## cubic Al4As3P (space group #215), neutral missing P atom (v_P), cell size N_atoms = 32
PBE results
remark: doubtful: the moment doesn't fit the electron count, so bands are partly filled on this k-mesh
calculated largest eigenvalue gap in the neighborhood of the Fermi level: 1.228 eV
calculated E_LUMO − E_HOMO: 0.000 eV

## rhombohedral MgGeN2 (space group #166), substitutional C on the N site (C_N), substituted fraction x = 1/14
HSE06 results
calculated largest eigenvalue gap in the neighborhood of the Fermi level: 2.164 eV
total magnetic moment per cell: 1 μB
largest atomic spin magnetic moment: 0.360 μB
measured: MgGeN2 (Pna21): band gap 4.28 eV (film, optical transmittance)

## trigonal GaInScN3 (space group #156), substitutional Si on the Ga site (Si_Ga), substituted fraction x = 1/4
PBEsol results
calculated largest eigenvalue gap in the neighborhood of the Fermi level: 1.130 eV
calculated E_LUMO − E_HOMO: 0.000 eV

## triclinic ZnCd3S2Se2 (space group #1)
HSE06 results
calculated largest eigenvalue gap in the neighborhood of the Fermi level: 1.736 eV
calculated E_LUMO − E_HOMO: 1.736 eV

## monoclinic Zn3Mg4O7 (space group #8)
HSE06@PBE results
calculated largest eigenvalue gap in the neighborhood of the Fermi level: 4.427 eV
calculated E_LUMO − E_HOMO: 4.427 eV

## monoclinic Al5B2P7 (space group #8), substitutional In on the Al site (In_Al) (site 1 of 3), substituted fraction x = 1/10
r2SCAN results
calculated largest eigenvalue gap in the neighborhood of the Fermi level: 1.067 eV
calculated E_LUMO − E_HOMO: 1.067 eV

## monoclinic PbSbS2Br (space group #12), substitutional As on the S site (As_S) (4-fold site), substituted fraction x = 1/12
PBEsol results
calculated largest eigenvalue gap in the neighborhood of the Fermi level: 0.719 eV
calculated E_LUMO − E_HOMO: 0.000 eV

## trigonal SnSi3C4 (space group #156)
LDA results
calculated largest eigenvalue gap in the neighborhood of the Fermi level: 0.996 eV
calculated E_LUMO − E_HOMO: 0.996 eV

## monoclinic Cd5MgSe5Te (space group #8), substitutional Sb on the Cd site (Sb_Cd) (site 2 of 5), substituted fraction x = 1/15
r2SCAN+D3(BJ) results
calculated largest eigenvalue gap in the neighborhood of the Fermi level: 1.266 eV
calculated E_LUMO − E_HOMO: 0.000 eV

## beta-ZrNCl, neutral interstitial H atom (H_i), cell size N_atoms = 24
LDA results
calculated largest eigenvalue gap in the neighborhood of the Fermi level: 1.904 eV
calculated E_LUMO − E_HOMO: 0.000 eV
measured: undoped ZrNCl (R-3m): band gap 2.5 eV

## In3ScAl2N6 (space group P31m), Sn substituting for In, 1 in 9
LDA results
calculated largest eigenvalue gap in the neighborhood of the Fermi level: 1.300 eV
calculated E_LUMO − E_HOMO: 0.000 eV

## monoclinic Al8As7Sb (space group #5)
LDA results
calculated largest eigenvalue gap in the neighborhood of the Fermi level: 1.193 eV
calculated E_LUMO − E_HOMO: 1.193 eV

## alpha-Ge3N4
HSE06@PBE results
calculated largest eigenvalue gap in the neighborhood of the Fermi level: 3.756 eV
calculated E_LUMO − E_HOMO: 3.756 eV

## trigonal AlGaAs2 (space group #156), neutral Al-on-As antisite (Al_As) (next to 3 Al and 1 Ga), 36-atom supercell at -0.8% (0001) epitaxial strain
PBE+D3 results
calculated largest eigenvalue gap in the neighborhood of the Fermi level: 0.222 eV
calculated E_LUMO − E_HOMO: 0.000 eV

## trigonal Ge2Si (space group #156), neutral interstitial O atom (O_i), cell size N_atoms = 36
HSE06 results
calculated largest eigenvalue gap in the neighborhood of the Fermi level: 0.440 eV
calculated E_LUMO − E_HOMO: 0.440 eV

## rhombohedral Ga2CS (space group #160), neutral missing Ga atom (v_Ga) (3-fold site), cell size N_atoms = 28
HSE06@PBE results
remark: doubtful
calculated largest eigenvalue gap in the neighborhood of the Fermi level: 1.300 eV